| Formula | Space group | Case | Theory | Remark | Result | measured |
|---|---|---|---|---|---|---|
| VAlF$_5$ (vanadium aluminum fluoride) | Immm | (001) face, 7.6 Å film | PBEsol+U | doubtful: it includes the strain energy of another functional's geometry | surface energy 1.01 J/m2 | - |
| MgAu$_2$F$_8$ (magnesium gold fluoride) | C2/m | ultrathin sheet, 2 layers | vdW-DF3-opt2 | - | ionization energy 8.32 eV | - |
| Li$_2$YScSe$_4$ (lithium yttrium scandium selenide) | P2/m | hafnium incorporated on the scandium sublattice (HfSc), 1 in 4 | r2SCAN | - | substitution energy 1.66 eV | - |
| Ca3Ga2Ge4 | C2/m | Al substituting for Ge (next to 1 Ga and 2 Ge), 1 in 12 | HSE06 | - | density of states within about 0.4 eV of the Fermi level 0.167 states/eV per atom | - |
| Sc8AsPS4 | Amm2 | - | MACE-MPA-0 (machine-learned potential) | - | highest zone-centre vibration of the computed cell 380.1 cm⁻¹ | - |
| Sc$_4$Zn$_3$Al intermetallic | R$\bar{3}$m | (11$\bar{2}$0) face, 4.7 Å film | r2SCAN | - | mean distance to the nearest neighbour 2.814 Å; distance between the film's outermost nuclei 2.963 Å; shortest distance between two atoms 2.772 Å | - |
| Ca$_4$MgTe$_5$ (calcium magnesium telluride) | R$\bar{3}$m | (11$\bar{2}$0) face, 6.6 Å film | PBEsol | - | ionization energy 4.01 eV | - |
| SnAg$_2$S$_2$Te(100) slab | Cmc2$_1$ | 18.4 Å film | r2SCAN | - | surface energy 0.20 J/m2 | - |
| TiS$_3$ (titanium sulfide) | P2$_1$/m | germanium incorporated on the sulfur sublattice (GeS) (site 2 of 3), 1 in 24 | r2SCAN+D3(BJ) | doubtful | substitution energy 1.69 eV | - |
| In$_3$B$_2$PAs$_4$(010) slab | Imm2 | 7.6 Å film | HSE06 | - | work function 4.53 eV | - |
| V$_3$Te$_2$ (vanadium telluride) | Fmmm | - | r2SCAN+D3(BJ) | - | lattice constant a 4.622 Å; lattice constant b 4.623 Å; lattice constant c 17.72 Å; density 7.159 g/cm³; mean distance to the nearest neighbour 2.669 Å; mean distance from Te to its 5 nearest neighbours 2.764 Å | - |
| LuLiSeS | P1 | - | PET-MAD-S 1.6 (machine-learned potential) | - | shear modulus (Hill average) 32.78 GPa; Young's modulus (Hill average) 80.38 GPa; highest zone-centre vibration of the computed cell 284.0 cm⁻¹; energy of mixing from LiLuS2 and LiLuSe2 in the R-3m structure 5.842 meV/atom; Poisson's ratio (Hill average) 0.226; longitudinal speed of sound in a polycrystal 3.966 km/s | - |
| orthorhombic PbCsCl$_3$ | Pnma | - | r2SCAN | - | density 4.400 g/cm³; mean distance to the nearest neighbour 2.966 Å; lattice constant a 9.314 Å; lattice constant b 4.456 Å; lattice constant c 16.24 Å; mean distance from Cl to its nearest neighbour 2.859 Å | density 4.24 g/cm³ (orthorhombic, 298 K), a = 7.899, b = 11.246, c = 7.896 Å (orthorhombic perovskite (GdFeO3-type), 300 K, Pnma setting, powder XRD, on the paper's own axes) |
| MgLaIrGe$_2$ (magnesium lanthanum iridium germanide) | I$\bar{4}$m2 | (100) face, 12.5 Å film | BEEF-vdW | doubtful: it includes the strain energy of another functional's geometry | surface energy 1.25 J/m2 | - |
| Li$_2$TiF$_6$ (lithium titanium fluoride) | P$\bar{3}$1m | - | PBEsol | - | volume 10.1 Å³/atom | Li2TiF6 (P42/mnm): volume 10.64 Å³/atom (diffraction) |
| MoNiCu intermetallic | P$\bar{6}$m2 | neutral vacant nickel site (VNi), 36-atom cell | LDA | - | density of states within about 0.4 eV of the Fermi level 0.502 states/eV per atom | - |
| Cu$_2$GeO$_3$(010) slab | Cc | 15.9 Å film | WC | doubtful: the cells may differ in a second way, such as a distortion that only some of them made, so their differences needn't come from the stated change | ionization energy 5.28 eV | - |
| BaRhIrSn$_2$ intermetallic | P4/nmm | (100) face, 4.6 Å film | HSE06 | - | computed band gap 0.00 eV | - |
| Hf3C2Si | P63/mmc | - | r2SCAN | - | lattice constant a 3.294 Å; lattice constant c 18.54 Å | - |
| VZnGa2 | - | (100) film, about 9 Å thick, with Nb for the outermost V | vdW-DF-C09 | - | work function 4.18 eV | - |
| Ni$_3$PdGeSi(11$\bar{2}$0) slab | P3m1 | 7.9 Å film | HSE06 | doubtful: it includes the strain energy of another functional's geometry | surface energy 1.57 J/m2 | - |
| TiAu$_2$Cu intermetallic | P4/mmm | - | EAM (force field) | doubtful: it relaxed to a cell whose proportions differ from the given one's by over 8% | elastic constant C44 59.69 GPa; Poisson's ratio (Hill average) 0.414 | - |
| Sc2Cu2Sn | P4/mbm | (100) surface, 3.5 Å film | r2SCAN+SOC | - | work function 3.66 eV | - |
| hexagonal SnTi$_3$ | - | - | r2SCAN+SOC | - | volume 17.8 Å³/atom | - |
| YFe2BSi | I4mm | (100) surface, 3.7 Å film | PBEsol | - | density of states within about 0.2 eV of the Fermi level 0.996 states/eV per atom; largest spin moment on one atom 1.871 μB | - |
| Pb$_7$S$_3$Se$_4$ | C2/m | - | r2SCAN | - | volume 28.2 Å³/atom | - |
| inverse Heusler CoMn$_2$Sb(110) slab | - | 4.2 Å film | PBEsol+SOC | - | work function 4.35 eV | - |
| TiTa2WN4 | P3m1 | Sb substituting for Ta (site 2 of 2), 12.5% Sb | HSE06 | - | density of states within about 0.4 eV of the Fermi level 0.148 states/eV per atom | - |
| Sr2ZnAl3 | Cm | La substituting for Sr (site 2 of 2), 1 in 8 | WC | - | density of states within about 0.4 eV of the Fermi level 0.419 states/eV per atom | - |
| LaKSSe | R3m | - | r2SCAN | - | formation energy -2.16 eV/atom | - |
| NiAsS(010) slab | Pca2$_1$ | 11.2 Å film | HSE06 | - | work function 5.10 eV | - |
| AuAl$_8$ intermetallic | I4/mmm | (100) face, 8.5 Å film | r2SCAN | - | work function 3.92 eV | - |